| Compound | Space group | Case | Theory | Volume [Å³ per atom] | measured |
|---|---|---|---|---|---|
| NaUO4 | R-3m | - | PBEsol | 13 | volume 13.28 Å³/atom (diffraction) |
| Cu2GeSeTe2 | Cmc21 | - | PBEsol | 25 | - |
| rhombohedral barium bismuthate | - | -2% strain applied along the [0001] axis | SCAN+rVV10 | 16 | unstrained BaBiO3 (R-3): volume 16.58 Å³/atom (diffraction) |
| PuSb | Fm-3m | - | r2SCAN | 32 | volume 30.15 Å³/atom (diffraction) |
| silver aluminium sulfide | P3m1 | +0.5% strain applied along the [11-20] axis | WC | 18 | unstrained AgAlS2 (P3m1): volume 18.14 Å³/atom (diffraction) |
| carbon diselenide | P-3m1 | - | BEEF-vdW | 18 | - |
| C15 NbCo2 | - | -3% strain applied along the [001] axis | r2SCAN | 12 | unstrained NbCo2 (Fd-3m): volume 12.95 Å³/atom (diffraction) |
| K4Na2SbBi | P-6m2 | -1.2% strain applied along the [1-100] axis | HSE06 | 39 | - |
| LaSc3O6 | Imm2 | ε_biax = +0.5% in the (010) plane | r2SCAN | 13 | - |
| Ti4PbSiN2 | P-6m2 | - | HSE06 | 13 | - |
| Y4SnWS2 | P2/m | - | PET-OMAD-S (machine-learned potential) | 23 | - |
| Pd5Cu4 | I4/mmm | ε_biax = -2% in the (100) plane | r2SCAN | 13 | - |
| ordered Cu2Cd0.5Hg0.5I4 | Amm2 | - | PBEsol | 32 | - |
| ordered Rb0.5Na2.5As | Immm | ε_biax = -1% in the (010) plane | PET-OMat-S (machine-learned potential) | 32 | - |
| ordered Cd0.4Hg0.2Mg0.4S0.8Se0.2 | C2 | C2 ordering, 50% unlike pairs | PBEsol | 20 | - |
| ordered Ta0.5Nb0.5MnCr | Imm2 | - | PET-OMat-S (machine-learned potential) | 14 | - |